Simulation summary

MgAuAl (space group Cmcm, No. 63) | HSE06 hybrid DFT | calculated E_gap 0.00 eV
Hf₂NiGa (space group P4/mmm, No. 123) | r2SCAN meta-GGA | near-Fermi-level density of states (DOS, window half-width ≈ 0.2 eV) 0.805 states/eV per atom | mean magnitude of the group velocity on the Fermi surface 3.296 10⁵ m/s | direction-averaged Drude plasma frequency 4.496 eV | in-plane Drude plasma frequency 4.385 eV | Drude plasma energy ħω_p along the c axis 4.711 eV | direction-averaged resistivity scaling figure of merit (ρ0λ) 10.56 10⁻¹⁶ Ω m²
K₂ThSnSeS₃ (space group Pm, No. 6) | HSE06 hybrid DFT | calculated E_gap 1.97 eV
Ge₂Si₃C₂ (space group R3m, No. 160), pressurized to 6 GPa | GFN1-xTB (tight binding) | atomic volume 15.6 A^3/atom
MgPd3Au2 (space group P-3m1) | EAM (force field) | minimum optical phonon frequency ω_min at the Γ point (imaginary modes negative) 52.13 cm-1
galena (lead monosulfide) (space group Fm3̄m, No. 225) | HSE06 hybrid DFT | calculated E_gap 0.87 eV; vs observed: band gap 0.41 eV (cubic, 298 K)
CsCaCO₃F (space group P6̄m2, No. 187) | SevenNet-l3i5 (machine-learned potential) | atomic volume 16.7 A^3/atom; vs observed: CsCaCO3F (P-62m): volume 16.19 Å³/atom (293 K, diffraction)
La₃Au₃SbAs₂H₃ (space group R3, No. 146) | HSE06 hybrid DFT | calculated E_gap 0.69 eV
KRbCaZn₂Se₄ (space group Cm, No. 8) | r2SCAN meta-GGA | static dielectric constant κ 9.8
PtRh₂Cd (space group Cmmm, No. 65) | DFT (PBEsol) | near-Fermi-level density of states (DOS, window half-width ≈ 0.2 eV) 1.025 states/eV per atom | mean magnitude of the group velocity on the Fermi surface 3.981 10⁵ m/s | Voigt–Reuss–Hill shear modulus 86.93 GPa | Young's modulus (Voigt–Reuss–Hill average) 231.0 GPa | ν_VRH 0.329 | longitudinal wave velocity of the polycrystalline aggregate 4.889 km s⁻¹
AlPdNiIn (space group F4̄3m, No. 216) | SOGGA11 | calculated E_gap 0.00 eV
Na2InSbIBr5 (space group P1) | DFT-LDA | formation enthalpy -1.40 eV atom⁻¹
AgPbSeF (space group P4/nmm, No. 129), -1% biaxial strain parallel to (001) | CHGNet 0.3.0 (machine-learned potential) | atomic volume 20.8 A^3/atom
CaNiZnAl₂ (space group I4mm, No. 107), at the lattice parameters of SrNiZnAl₂ | HISS (remark: without LO-TO splitting) | maximum zone-center phonon frequency (no LO-TO splitting) 288 cm-1
Sc₄RuIr₃ (space group Im3̄m, No. 229) | r2SCAN meta-GGA | ρ 10.76 g/cm^3 | average distance from each atom to its closest neighbor 2.780 Å | cell parameter a 6.421 Å | average bond length from Ir to its 8 closest atoms 2.780 Å | average bond length from Ru to its 8 closest atoms 2.780 Å
ZnCdSe₂ (space group P3m1, No. 156), superlattice with 4/4 periodicity | r2SCAN meta-GGA | atomic volume 25.7 A^3/atom